DFT results

formula	symmetry	case	functional	remark	result	expt.
rhombohedral HfZnO3	R-3	-	r²SCAN	-	softest optical mode frequency at q = 0 (negative if unstable) 109.9 cm⁻¹; mean clamped-ion dielectric constant 4.328; long-wavelength refractive index n_∞ averaged over polarisation directions 2.080; Δn (n_e − n_o) -0.121	-
tetragonal MgSe (magnesium selenide)	P42/mnm	+1.6% biaxial strain in the (100) plane	G0W0+BSE	-	index of refraction n at a wavelength of 589 nm accounting for electron-hole attraction 2.207	unstrained MgSe (rock salt, Fm-3m): refractive index = 2.44 (at 589 nm)
cubic Ga7Pd	Fm-3m	-	PET-OMAD-S (machine-learned potential)	-	heat of formation -0.1 eV per atom	-
cubic SnRhZrLi	F-43m	-	WC	-	electron effective mass 2.64 m0	-
orthorhombic ordered Sn0.75Ge0.25O2	Immm	-	PBEsol	without LO-TO splitting	highest optical phonon frequency at Γ 769 cm⁻¹	-
scheelite-type scandium vanadate	-	-	PBEsol	without LO-TO splitting	highest optical phonon frequency at Γ 820 cm⁻¹	highest zone-centre phonon = 826.1 cm⁻¹ (powder, Raman)
tetragonal Rh3TaTi4	P4/mmm	on the lattice of Ti4TaCu3	SG4	-	near-Fermi-level density of states (DOS, window half-width ≈ 0.2 eV) 1.076 states/eV per atom	-
rhombohedral Zn2RhBa	R-3m	-	HSE06	-	near-Fermi-level density of states (DOS, window half-width ≈ 0.2 eV) 0.368 states/eV per atom	-
rhombohedral Sn3In3Sr2BaH3	R3	-	PET-OMat-S (machine-learned potential)	-	polycrystalline transverse sound velocity 2.002 km/s; θ_D from elastic constants 223.6 K	-
orthorhombic Zn4Ca2B4ON	Cmmm	-	r²SCAN	-	volume per atom 12 Å³ per atom	-
Hf2ZrGa3Al6	Fmmm	+1.6% biaxial strain in the (001) plane, other dimensions held	PET-MAD-S 1.6 (machine-learned potential)	without LO-TO splitting	highest optical phonon frequency at Γ 306 cm⁻¹	-
tetragonal CoNb4	I4/m	-	HSE06	-	calculated band gap 0.0 eV	-